Computed values

KNp$_{2}$Rb$_{3}$Se$_{6}$ in C2/m / r²SCAN+rVV10 / magnetization M: 0.00 μB per atom
Ga$_{6}$Mn$_{2}$Zr$_{3}$ in Pmmn / r2SCAN meta-GGA / magnetization M: 0.00 μB per atom
V4Ru5Pd in P4/mmm / r2SCAN meta-GGA / magnetization M: 0.10 μB per atom
Sr2IO6 in P4/mnc / r2SCAN meta-GGA / magnetization M: 0.11 μB per atom
Rb$_{2}$CrCl$_{5}$·H$_{2}$O in Pnma / r²SCAN+U / magnetization M: 0.00 μB per atom
K5WO6 in C2/m / r2SCAN meta-GGA / magnetization M: 0.08 μB per atom
CoTi4S8 in C2/m / r2SCAN meta-GGA / magnetization M: 0.11 μB per atom
BMnTi in P$\bar{6}$2m / r2SCAN meta-GGA / magnetization M: 0.54 μB per atom
FeBrO2 in P2/c / r²SCAN+U / magnetization M: 0.00 μB per atom
SrRuO4Cl in P-1 / r2SCAN meta-GGA / magnetization M: 0.14 μB per atom
Cr$_{2}$Ge$_{5}$Zr$_{4}$ in Ibam / r2SCAN meta-GGA / magnetization M: 0.00 μB per atom
Sc$_{3}$Zr$_{2}$ in C2/c / r2SCAN meta-GGA / magnetization M: 0.00 μB per atom
Rb2Ag3Cl8 in P4/mmm / r²SCAN+rVV10 / magnetization M: 0.00 μB per atom
Co$_{4}$PdSc in F$\bar{4}$3m / r2SCAN meta-GGA / magnetization M: 1.12 μB per atom
Hf2ZrFe2Pd2As4 in Pm / r2SCAN meta-GGA / magnetization M: 0.38 μB per atom
AgBr$_{2}$Cs$_{2}$F$_{2}$ in Cmce / r²SCAN+rVV10 / magnetization M: 0.00 μB per atom
Ni2Pt8Ge in C2/m / r2SCAN meta-GGA / magnetization M: 0.33 μB per atom
Tl2CrNpO8 in Cmmm / r2SCAN meta-GGA / magnetization M: 0.00 μB per atom
CoO$_{6}$PoRa in C2 / r²SCAN+U / magnetization M: 0.00 μB per atom
BaCa2MnCl8 in P2/m / r²SCAN+U+rVV10 / magnetization M: 0.42 μB per atom
CrSe$_{4}$Sn$_{2}$ in Pbam / r2SCAN meta-GGA / magnetization M: 0.37 μB per atom
ClO$_{8}$P$_{2}$U in C2/m / r2SCAN meta-GGA / magnetization M: 0.00 μB per atom
CsFeO$_{7}$Se$_{2}$ in R32 / r²SCAN+U / magnetization M: 0.00 μB per atom
Br$_{6}$K$_{2}$MgMn in P2$_{1}$/c / r²SCAN+U+rVV10 / magnetization M: 0.00 μB per atom
Cl$_{3}$F$_{5}$Pu$_{3}$ in P$\bar{6}$2m / r2SCAN meta-GGA / magnetization M: 1.45 μB per atom
sodium calcium cerium bromide NaCaCeBr₆ in P3̄1c / r²SCAN+U / magnetization M: 0.11 μB per atom
orthorhombic MnCoSi in Pnma / r2SCAN meta-GGA / magnetization M: 1.32 μB per atom
B$_{4}$CrMg in Pbam / r2SCAN meta-GGA / magnetization M: 0.00 μB per atom
Rb2RuCl4F2 in C2/m / r²SCAN+rVV10 / magnetization M: 0.00 μB per atom
Cl$_{6}$KMgPu in P$\bar{3}$1c / r²SCAN+rVV10 / magnetization M: 0.56 μB per atom
MnPZr in P$\bar{6}$2m / r2SCAN meta-GGA / magnetization M: 0.00 μB per atom [expt.: MnPZr (orthorhombic TiNiSi-type, Pnma): saturation moment per atom = 0.6333 μB (single crystal, 50 K, magnetometry)]
La$_{2}$SrZn$_{3}$ in P4/mmm / r2SCAN meta-GGA / magnetization M: 0.00 μB per atom